DFT results

Calculations on SeTeZn₂ (P3m1, no. 156) with PET-OMat-S (machine-learned potential) yield a volume of 26.6 Å³/atom.
Calculations on double perovskite cesium sodium indium chloride with DFT (PBEsol) yield a volume of 28.8 Å³/atom.
With DFT (PBE), we obtain for diamond-cubic Ge (Fd-3m) a volume of 23.9 Å³/atom. In experiments on Ge (Fd-3m), the volume is 22.64 Å³/atom (298 K, diffraction).
Calculations on O₆PbSnSr₂ (C2/m, no. 12) with SevenNet-0+D3(BJ) (machine-learned potential) yield a volume of 14.3 Å³/atom.
Calculations on SmCd (Pm-3m) with DFT (PBE) yield a volume of 29.8 Å³/atom. Experimentally, it has a volume of 27.44 Å³/atom (diffraction).
Calculations on rhombohedral barium titanium oxide with WC yield a volume of 12.8 Å³/atom. Experimentally, BaTiO3 (R3m) has a volume of 12.84 Å³/atom (diffraction).
Calculations on antifluorite dimagnesium stannide with optB88-vdW yield a volume of 26.3 Å³/atom. Experiment gives it a volume of 25.80 Å³/atom (diffraction).
With MACE-MPA-0 (machine-learned potential), we obtain for D03 Fe3Co (Fm-3m) a volume of 11.8 Å³/atom.
With PET-OMAD-S (machine-learned potential), we obtain for PdPt₃ (Pm-3m, no. 221) a volume of 14.8 Å³/atom.
With PET-OMat-S (machine-learned potential), we obtain for ScGe (scandium monogermanide) (Cmcm, no. 63) a volume of 19.3 Å³/atom.
Calculations on KMg4AsO3 (P-6m2) with SevenNet-0 (machine-learned potential) yield a volume of 19.3 Å³/atom.
Calculations on alpha-PbO2-type germanium oxide with rigid-ion Morse (force field) yield a volume of 9.3 Å³/atom. As measured, GeO2 (P42/mnm) has a volume of 9.21 Å³/atom (diffraction).
Calculations on FeCoN (Pmn21) with PET-OMat-S (machine-learned potential) yield a volume of 9.1 Å³/atom.
Calculations on CGe₅Si₆ (C2, no. 5) with PET-OMat-S (machine-learned potential) yield a volume of 19.5 Å³/atom.
With DFT (PBE), we obtain for rock-salt lead(II) selenide (Fm-3m, no. 225) a volume of 30.1 Å³/atom. When it is measured, the volume is 28.71 Å³/atom (diffraction).
Calculations on bulk Janus 3R-MoSSe with PBE+D3(BJ) yield a volume of 18.3 Å³/atom.